Computed values

Crystal & Space group & Case & Functional & Remark & Result & expt. \\
\hline
HfSi2Ge3 & Cm & - & PET-OMAD-S (machine-learned potential) & - & formation energy 0.03 eV per atom & - \\
Al₆GaAs₅Sb₂ & R3m & -1.6% (0001) biaxial strain & PBEsol & - & strain normal to the (0001) plane 0.872 % & - \\
ordered Si₀.₅Ge₀.₅ & Pmna & - & LDA & without LO-TO splitting & highest zone-center phonon 491 cm⁻¹ & Si0.5Ge0.5 (diamond-type random alloy, Fd-3m): highest zone-centre phonon 490 cm⁻¹ (film, 300 K, Raman scattering) \\
CO₂ & P6₂22 & at p = 6 GPa & optB88-vdW & - & calculated band gap 6.37 eV & - \\
ZnSn₂CuO₄ & P4mm & at p = 1 GPa & r2SCAN+D3(BJ) & - & density of states within about 0.2 eV of the Fermi level 0.203 states/eV per atom & - \\
ordered Mg₀.₇₅Zn₀.₂₅O & P4/mmm & - & PBEsol & - & formation energy -2.47 eV per atom & - \\
InI & - & sheet, +1% uniaxial strain in its plane, at right angles to a shortest lattice vector & PET-OMAD-S (machine-learned potential) & - & lowest optical phonon at the zone centre (negative if imaginary) 25.03 cm⁻¹ & - \\
BiNbSrKO₆ & F4̄3m & - & r2SCAN & - & calculated band gap 0.00 eV & - \\